Computed values

r²SCAN gives trigonal intermetallic MnPt<sub>2</sub>Co [P3m1] (remark: not the ground state) a mean density of states in a window of roughly ±0.2 eV centred on E<sub>F</sub> of 0.432 states/eV per atom, an avg. Fermi velocity v<sub>F</sub> of 6.216 10⁵ m/s, a spin polarisation in the vicinity of the Fermi level of -4.80 % and a maximum atom-resolved spin moment of 3.608 μ_B.
WC predicts that orthorhombic ordered Zr<sub>1.5</sub>Ti<sub>0.5</sub>N [Imma] (Imm2 ordering) (remark: doubtful: it includes the strain energy of another functional's geometry) has an E − E(Amm2 ordering) of 6.728 meV per atom.
PET-OMat-S (machine-learned potential) gives W2VN3 [P-6] (remark: without LO-TO splitting) a highest-frequency Γ mode without LO–TO splitting of 676 cm-1.
SCAN gives monoclinic HfMo<sub>3</sub>N<sub>4</sub> (hafnium molybdenum nitride) [P2/m] a mean density of states in a window of roughly ±0.2 eV centred on E<sub>F</sub> of 0.439 states/eV per atom.
PBEsol predicts that tetragonal CsCr<sub>2</sub>P<sub>2</sub> (cesium chromium phosphide) [I4/mmm] has an E<sub>form</sub> of -0.38 eV atom⁻¹.
PBEsol predicts that anatase TiO<sub>2</sub> [I4<sub>1</sub>/amd] has an atomic volume of 11.3 Å^3/atom. Experimentally, it has a volume of 11.17 Å³/atom (diffraction).
SevenNet-l3i5 (machine-learned potential) predicts that monoclinic InScSiGeO<sub>7</sub> [C2] (ordered, space group C2, 100% unlike pairs) has an arithmetic mean of the Voigt and Reuss shear moduli of 53.53 GPa, a modulus of elasticity (Hill average) of 142.3 GPa, a maximum phonon frequency at Γ (simulation cell) of 1029 cm-1, an E − E(P1 ordering) of 0.268 meV per atom, a ν<sub>H</sub> of 0.329 and a longitudinal acoustic velocity (polycrystalline average) of 6.870 km s⁻¹.
PBE predicts that BaSrRuO4 [I4mm] (+1% biaxial strain in the (001) plane) has a mean density of states in a window of roughly ±0.2 eV centred on E<sub>F</sub> of 0.628 states/eV per atom, an E<sub>strain</sub> of 2.553 meV per atom and an average in-plane stress (tensile positive) of 2.513 GPa.
PBE+U gives orthorhombic NaCoPbO<sub>4</sub> (sodium cobalt lead oxide) [Cmcm] an E<sub>form</sub> of -1.40 eV atom⁻¹.
AM05 gives trigonal Hg<sub>3</sub>Pb<sub>3</sub>S<sub>3</sub>TeSe<sub>2</sub> [P31m] an E<sub>form</sub> of -0.31 eV atom⁻¹.
PBE predicts that Zr₂AlLiO₆ [Pmm2] (remark: doubtful) has a direction-averaged hole mass m<sub>h</sub> (harmonic mean) of 1.953 m0.
MACE-MPA-0 (machine-learned potential) gives tetragonal PbAl<sub>2</sub>HfO<sub>6</sub> (lead aluminum hafnium oxide) [P4/mmm] an atomic volume of 10.5 Å^3/atom.
PBEsol predicts that cubic spinel Ga<sub>2</sub>ZnO<sub>4</sub> has a lattice constant a of 8.340 Å, a calculated density of 6.157 g/cm3 and an average nearest-neighbour interatomic distance of 1.976 Å. In experiments on Ga2ZnO4 (Fd-3m), a = 8.34 Å (H1_1 (spinel type), diffraction) and the density is 6.1544 g/cm³.
PET-OMat-S (machine-learned potential) predicts that rhombohedral Hg<sub>7</sub>Se<sub>2</sub>Te<sub>5</sub> [R3m] has a softest optical mode frequency at q = 0 (negative if unstable) of 14.12 cm-1.
PBEsol gives cubic intermetallic Li<sub>2</sub>InSn [Fm-3m] (external pressure of 8 GPa) a lattice constant a of 6.408 Å, a calculated density of 6.245 g/cm3, an average nearest-neighbour interatomic distance of 2.775 Å, a minimum first-shell distance around Li of 2.775 Å, a distance from lithium to the furthest atom in its first coordination sphere of 2.775 Å and a ΔV/V<sub>0</sub> of -13.62 %.
PBE predicts that Ni6BSi2 [P-62m] (-0.8% biaxial strain in the (10-10) plane) has an atomic volume of 10.3 Å^3/atom. Experimentally, unstrained Ni6BSi2 (P-62m) has a volume of 10.38 Å³/atom (diffraction).